Measurements on PdO (P42/mmc) find a volume of 12.23 Å³/atom (diffraction). With SevenNet-0 (machine-learned potential), we obtain for tetragonal PdO [P42/mmc] an atomic volume of 13.1 Å3/atom.

With PBEsol, we obtain for Mo3Fe3AlGe [Pm] (ε_biax = +1.6% in the (010) plane) an electronic DOS in a window of about ±0.2 eV centered on the Fermi energy of 0.776 states/eV per atom, a degree of spin polarisation around E_F of -5.96 % and a maximum spin magnetic moment on a single atom of 2.226 μB.

With r²SCAN+D3(BJ)-ATM, we obtain for Mo3ReS8 [P-6m2] an electronic DOS in a window of about ±0.4 eV centered on the Fermi energy of 0.262 states/eV per atom.

Calculations on ordered Na0.5Li0.5C [Imm2] (ε_biax = +3% in the (010) plane) with PBE+D4 yield a CBM effective mass of 1.11 m0.

Calculations on ordered Si0.125Ge0.875 [P3m1] (-4.5% strain along the [0001] axis, no transverse cell relaxation) with PET-OMAD-S (machine-learned potential) (remark: without LO-TO splitting) yield a maximum zone-center phonon frequency (no LO-TO splitting) of 407 1/cm.

In experiments on SiC (F-43m), the volume is 10.35 Å³/atom (diffraction). With PET-OMat-S (machine-learned potential), we obtain for 3C-SiC [F-43m] an atomic volume of 10.5 Å3/atom.

Calculations on RuNbO4 [Cmmm] with r2SCAN (remark: doubtful: it includes the strain energy of another functional's geometry) yield a ΔE_f of -2.08 eV atom⁻¹.

Calculations on YMn16Ga12 [I-43m] with PBE yield a maximum spin magnetic moment on a single atom of 3.100 μB.

With HSE06@PBE, we obtain for CuPt-ordered Ga0.5Al0.5As (ε_biax = +2.4% in the (0001) plane) a calculated band gap of 0.85 eV.

Calculations on Zn2SSe [P63mc] with PBE (remark: without LO-TO splitting) yield a maximum zone-center phonon frequency (no LO-TO splitting) of 318 1/cm.

Calculations on Hf2SiC3 [Cm] with PBEsol yield an electronic DOS in a window of about ±0.2 eV centered on the Fermi energy of 0.344 states/eV per atom.

Calculations on wurtzite InN [P63mc] (+2.25% shear strain between [11-20] and [0001]) with PBE+D3(BJ) yield a strain energy per atom of 1.067 meV per atom and a τ_shear of 0.961 GPa.

Calculations on AlB3N2P2 [P3m1] with SevenNet-0 (machine-learned potential) (remark: without LO-TO splitting) yield a maximum zone-center phonon frequency (no LO-TO splitting) of 871 1/cm.

With RPBE, we obtain for CuSnO3 [R32] (remark: doubtful: the run may have ended in a false, metastable or unconverged electronic or spin state) an electronic DOS in a window of about ±0.2 eV centered on the Fermi energy of 0.795 states/eV per atom and a maximum spin magnetic moment on a single atom of 0.000 μB.

Calculations on ordered W0.5Mo0.5GeSi [Cmmm] ([100]–[010] shear strain: +1.5%) with LDA yield a calculated band gap of 0.00 eV.

When GeS0.25Se0.75 (alloy, Pnma) is measured, the band gap is 1.27 eV (nanostructure, diffuse reflectance). With HSE06@PBE, we obtain for ordered GeS0.25Se0.75 [Pm] (ε_biax = -0.8% in the (001) plane) a calculated band gap of 1.14 eV.

With PBEsol, we obtain for PbMg4SeTe4 [R3m] a calculated band gap of 1.35 eV.

Calculations on SrCdZnAs2 [P3m1] (+3% biaxial strain in the (0001) plane) with PBEsol (remark: without LO-TO splitting) yield a maximum zone-center phonon frequency (no LO-TO splitting) of 176 1/cm.

Calculations on ordered Ge0.125Si0.875 [R3m] with LDA yield a directionally averaged hole effective mass (harmonic mean) of 0.202 m0.

Calculations on ordered PbCd1.5Zn0.5Se3 [P4/mmm] (under an applied pressure of 2 GPa) with LDA yield an electronic DOS in a window of about ±0.4 eV centered on the Fermi energy of 0.219 states/eV per atom.

With PBEsol, we obtain for HfSiCSn [P3m1] a density ρ of 7.914 g/cm3, a mean nearest-neighbor separation of 2.229 Å, an a-axis lattice constant of 3.221 Å, a c-axis length of 23.62 Å and an average distance from the Hf site to its first coordination shell of 2.863 Å.

With rSCAN, we obtain for Mg4Zn3O7 [R-3m] (R-3m chemical order, 43% hetero-pairs) (remark: doubtful: it includes the strain energy of another functional's geometry) a relative energy E_rel (reference: R3m ordering) of -0.880 meV per atom.

With PBEsol, we obtain for CaPd5 [P6/mmm] an electronic DOS in a window of about ±0.2 eV centered on the Fermi energy of 0.849 states/eV per atom.

With vdW-DF-C09, we obtain for CaSn2ZnO4 [I4mm] (biaxially strained by +2% in the (001) plane, cell otherwise fixed) a calculated E_g (direct) of 1.694 eV.

Calculations on B-V2O5 [C2/c] with PBEsol yield an average distance from the V site to its 6 nearest neighbors of 1.901 Å.

With MS2, we obtain for a 2D sheet of HfSeTe a calculated band gap of 0.19 eV.

Calculations on Mg6GaSb [Pmm2] with PBE+D3(BJ) yield an electronic DOS in a window of about ±0.2 eV centered on the Fermi energy of 0.369 states/eV per atom.

With r2SCAN, we obtain for HfV4C3 [P6_3/mmc] (ε_[0001] = -2%, uniaxial) a mean lateral strain ε_lat of 0.493 %.

Calculations on LaYAl2O6 [P-3m1] with PBE yield a directionally averaged hole effective mass (harmonic mean) of 1.742 m0.

With PBEsol, we obtain for CdIn2SnO6 [P-6m2] (lattice parameters set to CdIn2GeO6 values) a calculated band gap of 0.00 eV.

With rev-vdW-DF2, we obtain for boron nitride [Fmm2] (under an applied pressure of 4 GPa) a lowest zone-centre optic mode frequency (negative when imaginary) of 726.6 1/cm.

Calculations on Fe2Pt2PdNi3 [Pmm2] (-1.5% uniaxial strain along [001]) with vdW-DF-cx yield a magnetic moment per atom of 1.16 Bohr magnetons per atom.